Formula, Space group, Case, observed, Theory, Remark, Result
Ta2NbSi6, C222, "+2% biaxial strain in the (001) plane, other dimensions held", -, DFT-PBEsol, -, ⟨d_NN⟩ 2.580 Å; shortest center-to-vertex distance in the Nb coordination polyhedron 2.612 Å; maximum distance from Nb to its first-shell neighbors 2.871 Å
H2HgSnO4, Pmc21, -, -, DFT (r2SCAN), -, directionally averaged hole effective mass (harmonic mean) 2.418 mₑ
RbBr, Pm3̄m, under biaxial strain of +1% in the (001) plane, unstrained RbBr (phase not stated): density = 3.398 g/cm³ (160 K), DFT (LDA), -, theoretical density 4.334 g/cm^3; ⟨d_NN⟩ 3.453 Å; shortest center-to-vertex distance in the Rb coordination polyhedron 3.453 Å; maximum distance from Rb to its first-shell neighbors 3.453 Å; strain along the (001) plane normal -0.503 %
Rb2NaScF6, Fm-3m, -, -, SevenNet-l3i5 (machine-learned potential), -, E_f -3.37 eV atom⁻¹
CsRbPb₂Br₆, P4/mmm, using the CsRbPb₂I₆ cell parameters, -, PBE+D3(BJ), -, calculated smallest valence-to-conduction band gap at the same k-point 2.095 eV
Hf₃S₅Se, -, "2D form, ε_biax = +1.5% in plane", -, rev-vdW-DF2, -, effective mass of electrons 0.45 mₑ
InIO3, P63, -, -, DFT-PBEsol, -, density of states N(E) averaged over approximately E_F ± 0.2 eV 0.303 states/eV per atom
GeBi₂Te₄, R3m, under biaxial strain of -1.5% in the (0001) plane, -, GFN1-xTB (tight binding), -, strain-induced change in total energy 2.293 meV per atom; mean in-plane stress (negative in compression) -0.864 GPa
γ-TiH, P4₂/mmc, under biaxial strain of -1.5% in the (001) plane, -, LDA (VWN), -, density of states N(E) averaged over approximately E_F ± 0.2 eV 0.621 states/eV per atom; mean Fermi velocity ⟨v_F⟩ 2.441 10⁵ m/s
HfSnS₃Se, Cm, under biaxial strain of +1% in the (001) plane, -, PBE+D3(BJ), -, maximum distance from S to its first-shell neighbors 2.661 Å; strain along the (001) plane normal -0.555 %
Zn₅SSe₃Te, Imm2, under biaxial strain of +1.6% in the (001) plane, -, DFT-PBE, -, maximum distance from Se to its first-shell neighbors 2.505 Å; strain along the (001) plane normal -1.835 %
Hf₂ZrTiO₈, P4̄2m, under biaxial strain of +1.2% in the (001) plane, -, DFT (r2SCAN), doubtful, effective mass of electrons 2.84 mₑ
InTe, C2/m, -, "InTe (tetragonal TlSe-type, I4/mcm): band gap = 0.4 eV (77 K, scanning tunnelling spectroscopy)", HSE06@PBE, "doubtful: the step to a band edge, which was taken from another method's bands, may not hold here", calculated band-gap energy 0.47 eV
CoNi₄Si₁₀, R3̄m, under biaxial strain of +1.2% in the (0001) plane, -, DFT (LDA), -, cell volume per atom 12.9 Å^3/atom
fcc Pd, -, -, -, rSCAN, -, density of states N(E) averaged over approximately E_F ± 0.2 eV 2.079 states/eV per atom; mean Fermi velocity ⟨v_F⟩ 2.867 10⁵ m/s
TiCrMoN₃, P3m1, pressurized to 6 GPa, -, DFT-PBEsol, -, a-axis lattice constant 2.931 Å; c lattice constant 7.273 Å; theoretical density 7.299 g/cm^3; ⟨d_NN⟩ 2.055 Å